{"compound": "AgAlCl4", "space_group": "I-4", "system": "(112) surface", "method": "r2SCAN+rVV10", "surface energy [J/m²]": 0.2}
{"compound": "CaTi₂SnO₆", "space_group": "Pmc2₁, no. 26", "method": "the Bethe-Salpeter equation (on r2SCAN's bands)", "lowest singlet exciton binding energy from the Bethe–Salpeter equation [eV]": 0.301, "E(first non-dark singlet) − E(S1) [meV]": 0.000, "singlet–triplet exchange splitting of the lowest exciton [meV]": 34.2}
{"compound": "YIn₂Sn", "space_group": "P4/mmm, no. 123", "method": "r2SCAN+rVV10, with independent particles", "Im(ñ) of the film at 193 nm": 2.28, "refractive index n of the film at 193 nm": 0.67}
{"compound": "BaZrO₃ (barium zirconate)", "space_group": "I4/mcm, no. 140", "method": "r2SCAN", "atomic volume [Å³ per atom]": 15, "experiment": "BaZrO3 (Pm-3m): volume = 14.73 Å³/atom (diffraction)"}
{"compound": "FeCo₄", "space_group": "I4/m, no. 87", "method": "r2SCAN", "magnetic moment [μ_B/atom]": 2.1, "experiment": "Fe0.2Co0.8 (alloy): saturation moment per atom = 1.95 μB"}
{"compound": "DyFe₄Si₂", "space_group": "Pnnm, no. 58", "method": "r2SCAN", "heat of formation [eV per atom]": -0.4}
{"compound": "Ni2GeO4", "space_group": "Fd-3m", "system": "double counting: following, kelvin: 600", "method": "r2SCAN+DMFT at 600 K", "relative DMFT spectral weight of the magnetic ions at the poorer gap edge (taken as 0 for no gap or a gap set by a wide band) [%]": 0.00}
{"compound": "Sc₄ZrN₄", "space_group": "I4/m, no. 87", "method": "r2SCAN", "heat of formation [eV per atom]": -1.9}
{"compound": "α-cuprous aluminum tetrachloride", "method": "DD-r2SCANH with spin-orbit coupling", "theoretical bandgap energy [eV]": 6.4, "experiment": "optical gap = 4.3 eV (powder, diffuse reflectance edge)"}
{"compound": "geikielite (magnesium titanate)", "method": "the Bethe-Salpeter equation (on r2SCAN's bands)", "lowest singlet exciton binding energy from the Bethe–Salpeter equation [eV]": 1.126, "singlet–triplet exchange splitting of the lowest exciton [meV]": 240.6, "oscillator strength of the first bright exciton along its strongest polarization direction [per nm³]": 4.4, "total oscillator strength of the lowest bright exciton [per nm³]": 2.94, "E(first non-dark singlet) − E(S1) [meV]": 11, "E(first bright exciton) − E(S1) [meV]": 11}
{"compound": "ordered Mg₀.₇₅Hg₀.₂₅Te", "space_group": "P4̄3m, no. 215", "system": "temperature: 300, mass of: Hg, mass: 24.3", "method": "Boltzmann equation in the hybrid HSE06, with Hg's mass set to 24.3", "average lattice thermal conductivity at 300 K from the Boltzmann transport equation (HSE06, mass of one element changed) [W/(m·K)]": 8.66, "maximum directional κ_lat at T = 300 K from the phonon BTE with HSE06 force constants and an artificial mass for one element [W/(m·K)]": 8.66, "lattice thermal conductivity along the least conductive direction at 300 K (BTE, HSE06, atomic mass of one element changed) [W/(m·K)]": 8.66, "κL,max/κL,min at 300 K (HSE06 phonon BTE, mass of one element altered)": 1.00, "HSE06-BTE mean phonon thermal conductivity κph at 300 K with no isotope disorder and the mass of one element substituted [W/(m·K)]": 8.85, "average fractional linewidth Γ/ω at T = 300 K from the HSE06 phonon BTE with a fictitious mass for one atomic species [%]": 2.20}
{"compound": "ordered Ta₀.₅Nb₀.₅O₂", "space_group": "C2/m, no. 12", "method": "r2SCAN with the gap of HSE06, with independent particles", "largest principal refractive index in the long-wavelength limit": 3.10, "single-oscillator energy E0 [eV]": 2.5}